{"compound": "MgBe3S2Te2", "space_group": "Amm2", "method": "PET-OMAD-S (machine-learned potential)", "remark": "without LO-TO splitting", "highest-frequency Γ mode without LO–TO splitting [1/cm]": 543}
{"compound": "CdTe2Zn", "space_group": "Pmc21, orthorhombic", "method": "DFT (PBEsol)", "remark": "without LO-TO splitting", "highest-frequency Γ mode without LO–TO splitting [1/cm]": 179}
{"compound": "BiBr3Cl3Li2Rb", "space_group": "P1, triclinic", "system": "(100)-plane biaxial strain: +0.5%", "method": "r2SCAN meta-GGA", "remark": "without LO-TO splitting", "highest-frequency Γ mode without LO–TO splitting [1/cm]": 276}
{"compound": "delafossite AgInO2", "space_group": "R-3m, rhombohedral", "system": "+2% uniaxial strain parallel to [11-20]", "method": "DFT (PBEsol)", "remark": "without LO-TO splitting", "highest-frequency Γ mode without LO–TO splitting [1/cm]": 599, "expt.": "unstrained AgInO2 (3-layer polytype, R-3m): highest zone-centre phonon = 614 cm⁻¹ (powder, Raman)"}
{"compound": "HgZn4STe4", "space_group": "R3m", "system": "+1% uniaxial strain along [1-100]", "method": "Stillinger-Weber (force field)", "remark": "without LO-TO splitting", "highest-frequency Γ mode without LO–TO splitting [1/cm]": 393}
{"compound": "Ag2GeHgS2Te2", "space_group": "C2, monoclinic", "method": "DFT (PBEsol)", "remark": "without LO-TO splitting", "highest-frequency Γ mode without LO–TO splitting [1/cm]": 346}
{"compound": "AlBaCu2", "space_group": "R-3m, rhombohedral", "system": "+0.75% uniaxial strain parallel to [0001]", "method": "DFT-LDA", "remark": "without LO-TO splitting", "highest-frequency Γ mode without LO–TO splitting [1/cm]": 338}
{"compound": "Ag3Cd2", "space_group": "Immm, orthorhombic", "method": "DFT (PBEsol)", "remark": "without LO-TO splitting", "highest-frequency Γ mode without LO–TO splitting [1/cm]": 151}
{"compound": "CuAu-type CuInS2", "system": "under biaxial strain of +1% in the (001) plane, other dimensions fixed", "method": "DFT (PBEsol)", "remark": "without LO-TO splitting", "highest-frequency Γ mode without LO–TO splitting [1/cm]": 294, "expt.": "unstrained CuInS2 (I-42d): highest zone-centre phonon = 328 cm⁻¹ (infrared spectroscopy)"}
{"compound": "CaZn3SeTe3", "space_group": "R3m", "system": "at 4 GPa", "method": "r2SCAN meta-GGA", "remark": "without LO-TO splitting", "highest-frequency Γ mode without LO–TO splitting [1/cm]": 259}
{"compound": "HgW8", "space_group": "I4/mmm, tetragonal", "method": "CHGNet 0.3.0 (machine-learned potential)", "remark": "without LO-TO splitting", "highest-frequency Γ mode without LO–TO splitting [1/cm]": 170}
{"compound": "AuGeP", "space_group": "R3m, rhombohedral", "method": "PET-OMat-S (machine-learned potential)", "remark": "without LO-TO splitting", "highest-frequency Γ mode without LO–TO splitting [1/cm]": 232}
{"compound": "BaSb", "space_group": "P-6m2, hexagonal", "method": "PET-OMAD-S (machine-learned potential)", "remark": "without LO-TO splitting", "highest-frequency Γ mode without LO–TO splitting [1/cm]": 117}
{"compound": "GdO4V", "space_group": "P4/nbm, tetragonal", "method": "DFT (PBEsol)", "remark": "without LO-TO splitting", "highest-frequency Γ mode without LO–TO splitting [1/cm]": 800, "expt.": "GdO4V (I41/a): highest zone-centre phonon = 830 cm⁻¹ (Raman)"}
{"compound": "OScZr", "space_group": "P4/nmm, tetragonal", "method": "DFT (PBEsol)", "remark": "without LO-TO splitting", "highest-frequency Γ mode without LO–TO splitting [1/cm]": 439}
{"compound": "Si2Sn", "space_group": "Imm2, orthorhombic", "method": "r2SCAN meta-GGA", "remark": "without LO-TO splitting", "highest-frequency Γ mode without LO–TO splitting [1/cm]": 469}